When Mn2FeAl3 [P4/mmm] (+2% (001) biaxial strain) is calculated with SOGGA, the total magnetic moment per atom is 0.00 μB/atom.
When PtNi2In [I-4m2] is calculated with MACE-MPA-0 (machine-learned potential) (remark: without LO-TO splitting), the ω_max(Γ) is 199 cm-1.
When CuAsSe4 [C2/m] is calculated with AM05, the mean density of states in a window of roughly ±0.2 eV centred on EF is 0.503 states/eV per atom.
When Li8Zn [I4/mmm] is calculated with SCAN (remark: doubtful: it includes the strain energy of another functional's geometry), the formation energy is -0.05 eV atom⁻¹.
When C16H10HgN4O2 [P-1] is calculated with r2SCAN+D3(BJ), the computed band gap Eg is 2.08 eV.
When C10H4Cl5NO2S [P-1] (uniaxial ε_[001] = -3%, ε⊥ = 0) is calculated with rVV10, the wavenumber of the lowest-lying optical phonon at the Brillouin zone centre (negative if imaginary) is 36.39 cm-1.
When Al4B3P7 [Imm2] (using the Al4B3As7 cell parameters) is calculated with DFT-r2SCAN, the bulk modulus is 63 GPa.
We ran DFT-r2SCAN on LaYAl2O6 [Imm2] (+0.8% uniaxial strain along [100]) and found that its E(ε) − E(0) is 0.659 meV/atom and its axial stress under uniaxial loading (tensile positive) is 2.739 GPa.
When Y3TiN [Pm-3m] is calculated with SevenNet-l3i5 (machine-learned potential), the V/N is 22.6 Å³ per atom.
When α-CF4 [C2/c] (at 3 GPa) is calculated with DFT (LDA), the electron effective mass is 1.70 m_e.
When MgZr4In5 [P4/mmm] is calculated with DFT-PBEsol, the V/N is 21.4 Å³ per atom.
When Lu6WO12 [R-3] is calculated with rSCAN (remark: doubtful: it includes the strain energy of another functional's geometry), the formation energy is -3.64 eV atom⁻¹.
We ran DFT-HSE06 on YScCSe [P63mc] and found that its formation energy is -1.35 eV atom⁻¹.
When CuVF6 [R-3] is calculated with GAM, the formation energy is -2.38 eV atom⁻¹.
When NaCu2LaAs2 [P-3m1] is calculated with optB88-vdW, the computed band gap Eg is 0.00 eV.
We ran DFT-r2SCAN on AgC2N3 (silver dicyanamide) [Pnma] (-1.2% (100) biaxial strain) and found that its V/N is 14.3 Å³ per atom. When unstrained AgC2N3 (Pnma) is measured, the volume is 14.53 Å³/atom (diffraction).
We ran MACE-MPA-0 (machine-learned potential) on HfCoPdIn [P4/nmm] and found that its energy relative to the ordered F-43m structure is -60.26 meV/atom.
When Ba3Ga4Ge2 [C2/m] is calculated with BEEF-vdW, the mean density of states in a window of roughly ±0.2 eV centred on EF is 0.437 states/eV per atom.
We ran vdW-DF-C09 on WNb3S7Te [Pm] (-2.4% (001) biaxial strain) and found that its mean density of states in a window of roughly ±0.4 eV centred on EF is 0.639 states/eV per atom.
When Ca3GeO [Imma] is calculated with DFT-PBEsol, the V/N is 20.4 Å³ per atom. In experiments on Ca3GeO (Pm-3m), the volume is 21.14 Å³/atom (diffraction).
When ScNiCr2O6 [R3] is calculated with MACE-MPA-0 (machine-learned potential) (remark: not the ground state), the V/N is 10.4 Å³ per atom.
We ran DFT-r2SCAN on B20 chromium monosilicide ((110)-plane biaxial strain: +3%, cell clamped out of plane) (remark: doubtful) and found that its E(ε) − E(0) is 33.19 meV/atom.
When Bi2Al2Te3S3 [Pm] is calculated with rVV10, the formation energy is -0.45 eV atom⁻¹.
We ran DFT (LDA) on Pt4Ag2InGa [P4/mmm] (remark: doubtful: it includes the strain energy of another functional's geometry) and found that its formation energy is -0.30 eV atom⁻¹.
We ran MACE-MPA-0 (machine-learned potential) on Cd2Mg2SeTe3 [P3m1] and found that its formation energy is -0.75 eV atom⁻¹.
We ran DFT-r2SCAN on VAu3 [Pm-3m] (spins parallel) and found that its V/N is 17.1 Å³ per atom.
When V4CoNi3Si4 [Pmm2] (at 4 GPa) is calculated with DFT-PBEsol, the V/N is 13.0 Å³ per atom.
When HfWO4 [P4/nmm] ((001)-plane biaxial strain: +2%, cell clamped out of plane) is calculated with DFT (LDA), the computed band gap Eg is 0.00 eV.
When BeCu2PbSe4 [Aem2] is calculated with mBEEF, the mean density of states in a window of roughly ±0.4 eV centred on EF is 0.337 states/eV per atom.
We ran DFT-PBEsol on SrTiIrAl [F-43m] (remark: doubtful) and found that its ε∞ (isotropic average) is 35.65 and its mean long-wavelength refractive index is 5.971.
When Hf4Zr2FeAs2 [Amm2] (uniaxial [010] strain of -3%) is calculated with r2SCAN+SOC, the mean density of states in a window of roughly ±0.2 eV centred on EF is 0.843 states/eV per atom.
We ran rigid-ion Morse (force field) on ilmenite-type zinc metasilicate [R-3] (-1% (10-10) biaxial strain) and found that its E(ε) − E(0) is 2.193 meV/atom and its avg. in-plane stress (+ = tension) is -4.011 GPa.